{"compound": "tetragonal Cs₂NaNbSe₄ (cesium sodium niobium selenide)", "space_group": "I-42m, tetragonal", "method": "LDA", "E_form [eV per atom]": -1.1}
{"compound": "trigonal NaLiBe₂P₂ (sodium lithium beryllium phosphide)", "space_group": "P-3m1, trigonal", "method": "MACE-MPA-0 (machine-learned potential)", "E_form [eV per atom]": -0.5}
{"compound": "trigonal intermetallic MgYAu₂Cd₂", "space_group": "P-3m1, trigonal", "method": "mBEEF", "E_form [eV per atom]": -0.6}
{"compound": "monoclinic K₂Fr₂BrCl₃", "space_group": "Pm, monoclinic", "method": "PBEsol", "E_form [eV per atom]": -1.9}
{"compound": "tetragonal Ba₃Hf₂O₇ (barium hafnium oxide)", "space_group": "I4/mmm, tetragonal", "method": "LDA", "remark": "doubtful: it includes the strain energy of another functional's geometry", "E_form [eV per atom]": -3.6}
{"compound": "trigonal intermetallic Pt₃Cd₂", "space_group": "P-3m1, trigonal", "method": "LDA", "E_form [eV per atom]": -0.1}
{"compound": "HfPtAl", "space_group": "P63/mmc", "method": "LDA", "remark": "doubtful: it includes the strain energy of another functional's geometry", "E_form [eV per atom]": -0.9}
{"compound": "hexagonal Ti₆Ge₂Si", "space_group": "P-62m, hexagonal", "method": "r²SCAN", "remark": "doubtful: it includes the strain energy of another functional's geometry", "E_form [eV per atom]": -0.7}
{"compound": "cubic intermetallic TiVMoIr", "space_group": "F-43m, cubic", "method": "rMS-RPBEl", "E_form [eV per atom]": -0.6}
{"compound": "cubic Ba₂SrWO₆ (barium strontium tungsten oxide)", "space_group": "Fm-3m, cubic", "method": "HSE06", "E_form [eV per atom]": -2.8}
{"compound": "monoclinic Sn₂Cd₂P₃Sb", "space_group": "C2, monoclinic", "method": "HSE06", "E_form [eV per atom]": -0.1}
{"compound": "monoclinic Lu₂YLa₃Se₃S₃", "space_group": "Cm, monoclinic", "method": "optB86b-vdW", "remark": "doubtful: it includes the strain energy of another functional's geometry", "E_form [eV per atom]": -2.1}
{"compound": "tetragonal Ag₂MnPbSe₄ (silver manganese lead selenide)", "space_group": "I-42m, tetragonal", "method": "LDA", "remark": "doubtful: it includes the strain energy of another functional's geometry", "E_form [eV per atom]": -0.1}
{"compound": "orthorhombic InCuSSe", "space_group": "I2₁2₁2₁, orthorhombic", "method": "SevenNet-0 (machine-learned potential)", "E_form [eV per atom]": -0.5}
{"compound": "trigonal RuW₂AlN₄ (ruthenium tungsten aluminum nitride)", "space_group": "P3m1, trigonal", "method": "PBEsol", "E_form [eV per atom]": -0.3}
{"compound": "monoclinic CoFCl", "space_group": "P2₁/m, monoclinic", "method": "HSE06", "remark": "doubtful: it includes the strain energy of another functional's geometry", "E_form [eV per atom]": -1.9}
{"compound": "tetragonal intermetallic La₃Au", "space_group": "P4/mmm, tetragonal", "method": "PBEsol", "E_form [eV per atom]": -0.4}
{"compound": "orthorhombic Zn₄AuCuLa₂Ge₂", "space_group": "Amm2, orthorhombic", "method": "GAM", "E_form [eV per atom]": -0.2}
{"compound": "tetragonal BaCuGaSi₂ (barium copper gallium silicide)", "space_group": "I-4m2, tetragonal", "method": "PET-OMat-S (machine-learned potential)", "E_form [eV per atom]": -0.3}
{"compound": "monoclinic intermetallic Fe₂Pt₃Mn", "space_group": "C2/m, monoclinic", "method": "r²SCAN", "remark": "not the ground state", "E_form [eV per atom]": -0.4}
{"compound": "Ba2ZnCd3O6", "space_group": "C2", "method": "WC", "E_form [eV per atom]": -1.8}
{"compound": "tetragonal intermetallic TiTaWRu", "space_group": "P4mm, tetragonal", "method": "AM05", "E_form [eV per atom]": -0.3}
{"compound": "cubic intermetallic TaOs₂In", "space_group": "Fm-3m, cubic", "method": "LDA", "E_form [eV per atom]": -0.1}
{"compound": "rhombohedral intermetallic BaRhInSn", "space_group": "R3m, rhombohedral", "method": "r²SCAN", "E_form [eV per atom]": -0.6}
{"compound": "BeCdSn2Sb3As", "space_group": "Cm", "method": "MACE-MPA-0 (machine-learned potential)", "E_form [eV per atom]": 0.0}
{"compound": "orthorhombic nickel monoaluminide (NiAl)", "space_group": "Pmmn, orthorhombic", "method": "PBEsol", "E_form [eV per atom]": -0.6, "experiment": "NiAl (Pm-3m): formation enthalpy -133 kJ/mol (give or take 0.018, at room temperature, by solution calorimetry)"}
{"compound": "rhombohedral intermetallic BaZn₂Ni", "space_group": "R-3m, rhombohedral", "method": "HSE06", "E_form [eV per atom]": -0.2}
{"compound": "hexagonal intermetallic HfZr₂", "space_group": "P-62m, hexagonal", "method": "LDA", "remark": "doubtful: it includes the strain energy of another functional's geometry", "E_form [eV per atom]": 0.0}
{"compound": "orthorhombic aluminum orthotantalate (AlTaO₄)", "space_group": "Cmmm, orthorhombic", "method": "r²SCAN", "E_form [eV per atom]": -3.2}
{"compound": "indium(II) telluride-I", "method": "N12", "E_form [eV per atom]": -0.2, "experiment": "formation enthalpy -17.2 kcal/mol (298 K)"}
{"compound": "cubic NiAlGe (nickel aluminum germanide)", "space_group": "F-43m, cubic", "method": "PET-OMat-S (machine-learned potential)", "E_form [eV per atom]": -0.4}
{"compound": "monoclinic TiZrSe₂S₄", "space_group": "Pm, monoclinic", "method": "rVV10", "E_form [eV per atom]": -1.1}